First-principles data

Compound  Symmetry  Case  Functional  Result  measured
AgMoF8  I-4m2  -  DFT-HSE06  net moment 0.00 μB/atom  -
Co2AlSi2  Cmcm  -  DFT-r2SCAN  theoretical band gap 0.00 eV  -
NiMo2O7  P21  -  DFT-r2SCAN  theoretical least direct gap 1.43 eV  -
high-temperature BaSiO3  -  -  DFT-r2SCAN  shear modulus 31 GPa; Young's modulus 80 GPa  -
Hg-1212 (Ba2CaCu2HgO6)  -  -  DFT-r2SCAN  density 6.41 g/cm³; energy above competing phases -1 meV/atom; cohesive energy 4.51 eV/atom  -
double perovskite Sr2NdBiO6  -  -  DFT-r2SCAN  volume 15.6 Å³/atom  volume 15.40 Å³/atom (diffraction)
YO(OH)  Pm  -  r2SCAN+rVV10, averaged at 300 K  mean hole mass 1.63 mₑ  -
Li7Au2As3  P-3m1  treated as non-magnetic  DFT-r2SCAN  energy of formation -0.61 eV/atom  -
La4N2S3  Pnnm  -  DFT-HSE06  net moment 0.00 μB/atom  -
Ba2CaOsO6  Fm-3m  -  DFT-HSE06  theoretical band gap 0.79 eV  -
CsNa2Pb2Cl7  I4/mmm  -  DFT-r2SCAN  density 3.76 g/cm³; energy above competing phases 45 meV/atom; cohesive energy 3.22 eV/atom  -
VNi  Pmma  -  DFT-r2SCAN  cohesive energy 4.83 eV/atom  -